PbSi4C5 (I-4m2, no. 119) | GGA-PBEsol | computed VBM–CBM gap 0.78 eV
Ga3AsSb2 (P3m1, no. 156), +3% biaxial strain in the (0001) plane | PBE+D3 | computed VBM–CBM gap 0.00 eV
PdNi9Al2 (P4/mmm, no. 123), -2% biaxial strain in the (001) plane | LDA | computed VBM–CBM gap 0.00 eV
Sb2TeSe (P3m1) | HSE06@PBE (remark: doubtful: the step to a band edge, which was taken from another method's bands, may not hold here) | computed VBM–CBM gap 0.16 eV
HfZrSiGeTe8, 2D form | GGA-PBE | computed VBM–CBM gap 0.74 eV
ordered In0.5Sc0.5N (P3m1, no. 156) | GGA-PBE | computed VBM–CBM gap 1.50 eV
NbSe2Br2 (C2/m, no. 12), +3.6% biaxial strain in the (001) plane | HSE06@PBE | computed VBM–CBM gap 1.18 eV
ordered Mg0.75Zn0.25O (P4/mmm, no. 123), -3.6% uniaxial strain along [001] | GW (G0W0 from PBE) | computed VBM–CBM gap 4.69 eV
cadmium(II) oxide (P63mc, no. 186) | HSE | computed VBM–CBM gap 1.02 eV [observed: CdO (Fm-3m): optical gap = 2.3 eV (undoped)]
WMo3Se12, sheet | revPBE | computed VBM–CBM gap 0.00 eV
AlBNAs (P-6m2, no. 187) | HSE03 | computed VBM–CBM gap 0.00 eV
Rb3NbO8 (I-42m, no. 121), on the lattice of K3NbO8 | SCAN | computed VBM–CBM gap 3.43 eV
NbMn2Al (Fm-3m, no. 225) | GGA-PBEsol | computed VBM–CBM gap 0.00 eV
ordered Si0.5Ge0.5 (Cm, no. 8), +1.5% uniaxial strain along [100] | GGA-PBE (remark: doubtful: the gap is so narrow that the bands may be crossed or inverted) | computed VBM–CBM gap 0.13 eV [observed: Si0.5Ge0.5 (alloy, amorphous): optical gap = 1.45 eV (film, hydrogenated a-Si,Ge:H, about 50 at.% Ge, glow discharge, Tauc plot)]
Sb2Se2Te (R-3m, no. 166) | GW (G0W0 from PBE) | computed VBM–CBM gap 0.31 eV
VHfTaC3 (P-3m1, no. 164), -0.8% uniaxial strain along [0001] | rVV10 | computed VBM–CBM gap 0.00 eV
CaWO4 (I41/a), -2% biaxial strain in the (001) plane | HSE06@PBE | computed VBM–CBM gap 5.84 eV
hexagonal cesium magnesium trichloride (P63/mmc, no. 194) | HSE | computed VBM–CBM gap 6.48 eV [observed: band gap = 8.5 eV]
ordered Ge0.5Si0.5O2 (Cmmm, no. 65) | GGA-PBEsol | computed VBM–CBM gap 3.35 eV
Th2S3-type titanium sesquioxide (Pnma, no. 62), +3% biaxial strain in the (001) plane | TPSS | computed VBM–CBM gap 0.15 eV [observed: unstrained Ti2O3 (α, R-3c): band gap = 0.1 eV (approximate value)]
YSc4N5 (Immm), +3% biaxial strain in the (001) plane | GGA-PBEsol | computed VBM–CBM gap 0.00 eV
tungsten triselenide (P4/ncc, no. 130), -0.5% biaxial strain in the (001) plane | HSE06@PBE | computed VBM–CBM gap 0.81 eV
Heusler MnRh2Ge (Fm-3m) | LAK | computed VBM–CBM gap 0.00 eV
Ge2Sc2S5 (P-3m1, no. 164) | HSEsol | computed VBM–CBM gap 1.32 eV
BaCaTi2O6 (P4/mmm), -0.8% uniaxial strain along [110] | r²SCAN | computed VBM–CBM gap 2.24 eV
Cs2HfMgBr6 (P-3m1) | BLYP (remark: doubtful: the gap is so narrow that the bands may be crossed or inverted) | computed VBM–CBM gap 0.14 eV
ordered Sn0.5Ge0.5O (P4/nmm, no. 129), +2% uniaxial strain along [110] | PBE0@PBE | computed VBM–CBM gap 2.29 eV
Ba2TiRuO6 (P4/mmm) | rVV10 | computed VBM–CBM gap 0.00 eV
MgCdPb2O4 (P4mm, no. 99), at 6 GPa | LDA (remark: doubtful: the cell isn't fully relaxed) | computed VBM–CBM gap 0.98 eV
Li2TaNbO6 (Fm-3m, no. 225), at 10 GPa | WC | computed VBM–CBM gap 2.08 eV
ordered In0.6Al0.4As (R3m, no. 160) | GGA-PBEsol | computed VBM–CBM gap 0.20 eV
SnO2 (P42/nmc) | r²SCAN0 | computed VBM–CBM gap 3.62 eV [observed: SnO2 (phase not stated): band gap = 3.5 eV (approximate value, undoped n-type)]